NiAs-type chromium monotelluride(10-10) surface, 14.0 Å film | LDA | computed VBM–CBM gap: 0.00 eV [expt.: bulk CrTe (B8_1 (NiAs type), P63/mmc): band gap = 0 eV (metallic, no gap)]
InAlSeTe (P3m1), sheet, 2 layers | rev-vdW-DF2 | computed VBM–CBM gap: 0.47 eV
InAlPAs(010) surface (Cc), 12.2 Å film | HSE06@PBE | computed VBM–CBM gap: 1.84 eV
cubic V4GaS8(001) surface, 14.4 Å film | LDA | computed VBM–CBM gap: 0.00 eV [expt.: bulk V4GaS8 (F-43m): band gap = 0.2 eV (single crystal, 300 K, extrapolation of the optical conductivity edge)]
Sn2SSe (P21/m) | HSE06@PBE | computed VBM–CBM gap: 0.90 eV
γ-InSe (R3m), sheet, 1 layer | HSE06@PBE | computed VBM–CBM gap: 2.34 eV [expt.: InSe (R3m): band gap = 1.62 eV (nanostructure, 4 layers, 300 K, Photoluminescence)]
rock-salt silver chloride(001) surface (Fm-3m), 13.6 Å film | HSE06@PBE | computed VBM–CBM gap: 2.45 eV [expt.: bulk AgCl (Fm-3m): band gap = 3.25 eV (indirect)]
TaV2NbO10 (Amm2) | WC | computed VBM–CBM gap: 1.42 eV